{"compound": "Fe2TeS6", "space_group": "P42/mnm", "method": "AM05", "magnetization M [μB/atom]": 0.54}
{"compound": "InAl5NAs5", "space_group": "P3m1, trigonal", "method": "r²SCAN", "ρ [g/cm3]": 4.094, "avg. NN distance rNN [Å]": 2.372, "unit-cell parameter a [Å]": 3.918, "unit cell dimension c [Å]": 19.47, "average N-site bond length (4 nearest neighbors) [Å]": 2.270}
{"compound": "Co2Sn", "space_group": "P6_3/mmc, hexagonal", "system": "at the lattice parameters of Co2Ge", "method": "GGA-PBEsol", "magnetization M [μB/atom]": 0.00, "expt.": "unstrained Co2Sn (P63/mmc): saturation moment per atom 0.2667 μB (polycrystal, 10 K, magnetometry)"}
{"compound": "La2RuScSe6", "space_group": "Fm-3m, cubic", "system": "at 1 GPa", "method": "GGA-PBEsol", "remark": "doubtful", "spin polarization near EF [%]": -11.14, "highest spin moment of any atom [Bohr magnetons]": 0.282}
{"compound": "In2Ga3P5", "space_group": "Cm", "method": "GFN1-xTB (tight binding)", "V/N [Å³ per atom]": 23.6}
{"compound": "Ba2InTe4", "space_group": "P2_1/m, monoclinic", "method": "WC", "remark": "doubtful: it includes the strain energy of another functional's geometry", "formation energy per atom [eV/atom]": -1.18}
{"compound": "Cu4I3Cl", "space_group": "P-43m, cubic", "system": "-1% (001) biaxial strain", "method": "optB88-vdW", "electron effective mass [mₑ]": 0.17}
{"compound": "Ba2Cu4In3Ga", "space_group": "P-4m2, tetragonal", "method": "GGA-PBEsol", "V/N [Å³ per atom]": 22.3}
{"compound": "Cs3NbO2S2", "space_group": "Imm2, orthorhombic", "system": "at the lattice parameters of Cs3VO2S2", "method": "PBEsol+U", "theoretical minimum direct band gap [eV]": 3.206}
{"compound": "Nb2Mo5", "space_group": "C2/m, monoclinic", "system": "-3% (001) biaxial strain", "method": "HISS", "theoretical band-gap energy [eV]": 0.00}
{"compound": "FePdSb", "space_group": "P4/nmm, tetragonal", "system": "spin spiral with a rotation angle of 90°", "method": "HSE", "magnetization M [μB/atom]": 0.00}
{"compound": "SnGeO4", "space_group": "Cmmm, orthorhombic", "system": "-2.4% (100) biaxial strain", "method": "r²SCAN", "theoretical minimum direct band gap [eV]": 2.188}